{"formula": "zincblende SiGe(110) slab", "sg": "#216", "case": "3.9 Å film, hydrogen-capped", "xc": "HSE06@PBE", "electron affinity [eV]": 2.5}
{"formula": "potassium bismuth sulfide (KBiS2)", "case": "(11-20)-oriented slab, about 10 Å thick, with Ag for the outermost K", "xc": "GGA-PBEsol", "electron affinity [eV]": 4.6}
{"formula": "cadmium telluride (CdTe)", "case": "(10-10)-oriented slab, about 12 Å thick, with S for the outermost Te", "xc": "GGA-PBEsol", "electron affinity [eV]": 4.7}
{"formula": "sodium zinc antimonide (NaZnSb)", "case": "(100)-oriented slab, about 9 Å thick, with Hg for the outermost Zn", "xc": "HSEsol", "electron affinity [eV]": 3.5}
{"formula": "rhombohedral NaLiCl2(11-20) slab", "sg": "#166", "case": "9.4 Å film", "xc": "r2SCAN meta-GGA", "electron affinity [eV]": 1.2}
{"formula": "tetragonal YPaO4(110) slab", "sg": "#141", "case": "7.5 Å film", "xc": "r2SCAN0", "electron affinity [eV]": 0.8}
{"formula": "MoSTe", "sg": "R3m", "case": "sheet, 1 layer", "xc": "HSE06@PBE", "remark": "doubtful", "electron affinity [eV]": 4.4}
{"formula": "cubic carbon (C)", "sg": "#227", "case": "(111) surface plane, 10.3 Å film, hydrogen-capped", "xc": "RPBE", "electron affinity [eV]": 0.9}
{"formula": "Ga3P2As", "sg": "P3m1", "case": "(11-20) surface, 5.8 Å film", "xc": "PBEsol+D3", "electron affinity [eV]": 5.0}
{"formula": "monoclinic InAlGa2P4(010) slab", "sg": "#8", "case": "4.0 Å film", "xc": "GGA-PBEsol", "electron affinity [eV]": 3.8}
{"formula": "rhombohedral InAlSb2(11-20) slab", "sg": "#160", "case": "9.1 Å film", "xc": "GGA-PBE", "electron affinity [eV]": 3.9}
{"formula": "α-cristobalite silica(001) slab", "case": "8.8 Å film", "xc": "DFT-LDA", "electron affinity [eV]": 4.0, "lab value": "SiO2 (amorphous): electron affinity = 0.9 eV (298 K)"}
{"formula": "tetragonal CdZn4S5(100) slab", "sg": "#119", "case": "5.9 Å film", "xc": "DFT-LDA", "electron affinity [eV]": 3.9}
{"formula": "rhombohedral antimony telluride (Sb2Te3)", "sg": "#166", "case": "nanosheet, 1 layer", "xc": "PBE+D3(BJ)", "electron affinity [eV]": 4.1}
{"formula": "rhombohedral Sn2SiC(11-20) slab", "sg": "#160", "case": "3.8 Å film", "xc": "r2SCAN meta-GGA", "electron affinity [eV]": 4.1}
{"formula": "monoclinic AlGaO3(100) slab", "sg": "#12", "case": "15.7 Å film", "xc": "revPBE", "electron affinity [eV]": 4.2}
{"formula": "zincblende aluminum phosphide(110) slab", "sg": "#216", "case": "9.7 Å film", "xc": "DFT-LDA", "electron affinity [eV]": 4.9}
{"formula": "rocksalt lithium chloride(001) slab", "sg": "#225", "case": "15.4 Å film", "xc": "PBE+D3", "electron affinity [eV]": 0.6}
{"formula": "rhombohedral Li4PCl(11-20) slab", "sg": "#166", "case": "10.5 Å film", "xc": "GGA-PBE", "electron affinity [eV]": 2.8}
{"formula": "orthorhombic ScHO2", "sg": "#36", "case": "nanosheet, 2 layers", "xc": "optB88-vdW", "electron affinity [eV]": 1.1}
{"formula": "H2CdO2", "case": "neutral O vacancy in a sheet, 35-atom cell", "xc": "DFT-LDA", "remark": "doubtful", "electron affinity [eV]": 2.0}
{"formula": "wurtzite indium arsenide(11-20) slab", "case": "4.3 Å film", "xc": "GGA-PBEsol", "electron affinity [eV]": 3.6, "lab value": "InAs (F-43m): electron affinity = 4.9 eV"}
{"formula": "rhombohedral SnBiSbTe4", "sg": "#160", "case": "nanosheet, 2 layers", "xc": "DFT-LDA", "remark": "doubtful", "electron affinity [eV]": 4.5}
{"formula": "orthorhombic ZrGeTe4(110) slab", "sg": "#36", "case": "11.6 Å film", "xc": "PBE0@PBE", "electron affinity [eV]": 3.7}
{"formula": "HfZrO3Te", "sg": "Pmm2", "case": "sheet, 2 layers", "xc": "r2SCAN meta-GGA", "remark": "doubtful", "electron affinity [eV]": 4.3}
{"formula": "monoclinic In2Ga3As5(100) slab", "sg": "#5", "case": "18.5 Å film", "xc": "HSE06@PBE", "electron affinity [eV]": 3.7}
{"formula": "rhombohedral lithium orthotellurate (Li6TeO6)", "sg": "#148", "case": "(10-11) surface plane, 10.0 Å film", "xc": "GGA-PBEsol", "electron affinity [eV]": 2.3}
{"formula": "β-germanium nitride(0001) slab", "case": "6.2 Å film", "xc": "GGA-PBE", "electron affinity [eV]": 5.2}
{"formula": "trigonal Cd2SeTe(11-20) slab", "sg": "#156", "case": "4.5 Å film", "xc": "HSEsol", "electron affinity [eV]": 3.4}
{"formula": "monoclinic HfSnO4(010) slab", "sg": "#11", "case": "3.5 Å film", "xc": "GGA-PBEsol", "electron affinity [eV]": 4.9}
{"formula": "monoclinic Na2CoGaO4(010) slab", "sg": "#12", "case": "5.9 Å film", "xc": "GGA-PBEsol", "electron affinity [eV]": 3.4}
{"formula": "monoclinic Sb4SeTe5(010) slab", "sg": "#8", "case": "6.3 Å film", "xc": "GGA-PBE", "electron affinity [eV]": 4.2}